| crystal | space group | system | functional | result | measured |
|---|---|---|---|---|---|
| rock-salt sodium bromide | - | under an applied pressure of 1.5 GPa | PET-OMAD-S (machine-learned potential) | average volume per atom 24.5 A^3/atom | NaBr (Fm-3m) at ambient pressure: volume = 26.64 Å³/atom (diffraction) |
| In | I4/mmm | - | RPBE | density of states N(E) averaged over approximately E_F ± 0.2 eV 0.487 states/eV per atom; Fermi velocity averaged over the Fermi surface 14.05 10⁵ m/s; c11 27.02 GPa; c12 26.96 GPa; c13 28.58 GPa; c33 34.16 GPa | C11 = 45.4 GPa (body-centered tetragonal, single crystal, 298 K, adiabatic), C12 = 40 GPa (single crystal), C13 = 41.2 GPa (tetragonal, single crystal), C33 = 45.3 GPa (bct, single crystal, 300 K) |
| fluorite-type lanthanum dihydride | - | +2% (001) biaxial strain | DFT (PBEsol) | density 5.263 g/cm³; average nearest-neighbor distance ⟨d_NN⟩ 2.436 angstrom; min. La–1NN distance 2.436 angstrom; maximum distance from La to its first-shell neighbors 2.436 angstrom; (001) out-of-plane strain -2.418 % | unstrained LaH2 (fcc, Fm-3m): density = 5.14 g/cm³ |
| Ti3Mo3Al2 | R32 | - | EAM (force field) | frequency of the lowest Γ-point optical mode (negative values denote imaginary frequencies) 125.2 cm-1 | - |
| cubic ScPd2Al | Fm-3m, #225 | using the ScPd2Sn cell parameters | DFT-LDA | frequency of the lowest Γ-point optical mode (negative values denote imaginary frequencies) 68.79 cm-1 | - |
| GaBPSb | P3m1 | +3% biaxial strain in the (0001) plane, other dimensions held | GLLB-SC | conduction-band effective mass 0.25 m₀ | - |
| SrAl2 | Fd-3m | on the lattice of SrRh2 | r2SCAN meta-GGA | electrical resistivity at 300 K 11.9 μΩ cm | - |
| NaSrSb | P-62m | - | DFT-LDA | calculated minimum vertical band gap 0.907 eV | - |
| antifluorite Li2Te | Fm-3m | - | DFT (PBE) | conduction-band effective mass 0.35 m₀ | - |
| rhombohedral Al2AsP | R-3m, #166 | - | DFT-LDA | density of states N(E) averaged over approximately E_F ± 0.2 eV 0.320 states/eV per atom; Fermi velocity averaged over the Fermi surface 7.207 10⁵ m/s; isotropic shear modulus μ (Hill approximation) 49.63 GPa; modulus of elasticity (Hill average) 128.0 GPa; c11 164.7 GPa; c12 64.55 GPa | - |
| tetragonal NbTi3N4 | P4/mmm, #123 | - | GFN1-xTB (tight binding) | B_0 249 GPa | - |
| V | Im-3m | +0.5% biaxial strain in the (001) plane | PET-MAD-S 1.6 (machine-learned potential) | E_strained − E_unstrained 0.359 meV atom⁻¹; mean in-plane normal stress in the tension-positive convention 0.872 GPa | - |
| cubic NaLi2Sb | Fm-3m, #225 | - | PBE0@PBE | calculated minimum vertical band gap 3.002 eV | - |
| tetragonal LiInO2 (lithium indate) | I4_1/amd, #141 | - | DFT (PBEsol) | c33 89.34 GPa; c44 70.48 GPa; Hill-averaged Poisson ratio 0.265; longitudinal sound velocity v_l (polycrystalline) 5.499 km/s; polycrystalline transverse sound velocity 3.107 km/s; Debye temperature from elastic constants 464.0 K | - |
| trigonal ZrNbCN | P3m1, #156 | - | DFT (PBEsol) | c13 148.0 GPa; c33 572.4 GPa; c44 126.4 GPa; polarization-averaged intraband plasma energy 3.660 eV; ω_p (basal plane) 3.045 eV; unscreened plasma frequency along c 4.652 eV | - |
| w-boron nitride | - | - | DFT (PBEsol) | frequency of the lowest Γ-point optical mode (negative values denote imaginary frequencies) 468.0 cm-1; isotropic average of the lattice thermal conductivity tensor at 300 K 722.1 W/mK; κ_lat ⊥ c at 300 K 738.5 W/mK; κ_L along the c axis at 300 K 689.5 W/mK; lattice thermal conductivity (κ_xx + κ_yy + κ_zz)/3 at 300 K with one isotope per element 1343 W/mK | BN (hexagonal (α-BN), P63/mmc): thermal conductivity = 2.9 W/(m K) (along c); BN (hexagonal, P63/mmc): thermal conductivity = 390 W/(m K) (in the basal plane, 298 K, bulk); BN (phase not stated): thermal conductivity = 60 W/(m K) (ceramic, 298 to 373 K) |
| antifluorite disodium telluride | - | uniaxially strained by +0.8% along [110] | PET-OMat-S (machine-learned potential) | E_strained − E_unstrained 0.173 meV atom⁻¹; uniaxial stress (+ tensile, − compressive) 0.213 GPa | - |
| cubic Ti3InN4 | Pm-3m, #221 | - | PET-OMAD-S (machine-learned potential) | heat of formation -1.20 eV per atom | - |
| hexagonal LaGa2 | P6/mmm, #191 | using the YGa2 cell parameters | r2SCAN meta-GGA | (ρλ)_ab 15.75 10⁻¹⁶ Ω m²; out-of-plane (c-axis) ρλ product 24.18 10⁻¹⁶ Ω m² | - |
| hexagonal hafnium diboride | - | - | DFT (PBEsol) | average volume per atom 9.7 A^3/atom | volume = 9.90 Å³/atom (diffraction) |
| Ti2Ag | I4/mmm | -1.5% biaxial strain in the (001) plane | r2SCAN meta-GGA | (ρλ)_ab 15.65 10⁻¹⁶ Ω m²; out-of-plane (c-axis) ρλ product 10.61 10⁻¹⁶ Ω m²; E_strained − E_unstrained 2.751 meV atom⁻¹; mean in-plane normal stress in the tension-positive convention -1.269 GPa | - |
| tetragonal NbZr2CN2 | I4mm, #107 | - | MACE-MPA-0 (machine-learned potential) | heat of formation -1.28 eV per atom | - |
| beta-Si3N4 | P63/m | started as P63/m | DFT (PBEsol) | average volume per atom 10.5 A^3/atom | volume = 10.40 Å³/atom (295 K, diffraction) |
| cubic LiRuIn2 | Fm-3m, #225 | - | DFT (PBEsol) | density 8.447 g/cm³; average nearest-neighbor distance ⟨d_NN⟩ 2.783 angstrom; unit-cell parameter a 6.427 angstrom; average nearest-neighbor distance at the 8-coordinate Ru site 2.783 angstrom | a = 6.439 Å (diffraction) |
| α-elemental tantalum | - | under an applied pressure of 4.5 GPa | r2SCAN meta-GGA | electron-phonon coupling strength λ 0.983; electronic mean free path at T = 300 K 3.592 nm | Ta (Im-3m) at ambient pressure: electron–phonon coupling constant = 0.78 (inversion of superconducting tunnelling spectra) |
| HfSiC2 | R3m | +1% biaxial strain in the (0001) plane | DFT (PBEsol) | (0001) out-of-plane strain -0.534 % | - |
| fluorite silicon(IV) oxide | - | - | BKS (force field) | energy relative to the rutile phase 857.2 meV atom⁻¹ | - |
| metacinnabar (mercury(II) sulfide) | - | - | DFT (PBE) | longitudinal sound velocity v_l (polycrystalline) 3.157 km/s; polycrystalline transverse sound velocity 1.483 km/s; Debye temperature from elastic constants 165.7 K | HgS (cinnabar, P3121): longitudinal speed of sound = 2.4 km/s, transverse speed of sound = 1.27 km/s; HgS (phase not stated): Debye temperature = 152 K (calorimetric, extrapolated to 0 K) |
| rock-salt SrTe | Fm-3m | -0.8% biaxial strain in the (001) plane | GW (G0W0 from PBE) | calculated minimum vertical band gap 3.540 eV | unstrained SrTe (Fm-3m): smallest direct gap = 3.6 eV (optical spectroscopy) |
| orthorhombic Sn3PbO8 | Immm, #71 | - | PET-OMAD-S (machine-learned potential) | average volume per atom 12.7 A^3/atom | - |
| rock-salt lanthanum monosulphide | - | +3% (001) biaxial strain | r2SCAN meta-GGA | 300 K lattice-scattering resistivity in the basal plane 24.40 μΩ cm; e-ph resistivity at 300 K (I ∥ c) 18.75 μΩ cm; electron-phonon coupling strength λ 0.485; electronic mean free path at T = 300 K 5.577 nm | unstrained LaS (NaCl type, Fm-3m): resistivity = 30 μΩ cm; unstrained LaS (cubic, Fm-3m): resistivity = 25 μΩ cm |
| fluorite-type PtIn2 | - | - | DFT (PBEsol) | electrical resistivity at 300 K 5.7 μΩ cm | - |